Calculated properties

| Crystal | Space group | System | Method | Remark | Result | experimental value |
|---|---|---|---|---|---|---|
| WMoCSi | Pmm2 | - | SevenNet-0 (machine-learned potential) | doubtful: it relaxed to a cell whose proportions differ from the given one's by over 8% | lowest optical phonon at the zone centre (negative if imaginary) 101.7 cm⁻¹ | - |
| TiAlN2 | P4/nmm | - | PBEsol | - | volume 8.8 Å³ per atom | - |
| cubic Mg2Sn | - | under biaxial strain of -1% in the (001) plane | PBEsol | - | lowest optical phonon at the zone centre (negative if imaginary) 194.4 cm⁻¹ | - |
| HgZn2Se2Te | P3m1 | - | PET-OMAD-S (machine-learned potential) | - | formation energy -0.42 eV per atom | - |
| cubic BAs | F-43m | under biaxial strain of -3% in the (001) plane | PBE+D3(BJ) | - | volume 13.0 Å³ per atom | unstrained BAs (F-43m): volume 13.63 Å³/atom (diffraction) |
| antifluorite Na2S | Fm-3m | - | HSE06 | - | calculated band gap 3.54 eV | - |
| TaAgCuAl | P4mm | - | PBE | - | calculated band gap 0.00 eV | - |
| ordered ZnS0.5Te0.5 | P3m1 | under an applied pressure of 1 GPa | LDA | - | hole mass (harmonic mean over directions) 0.254 m_e | - |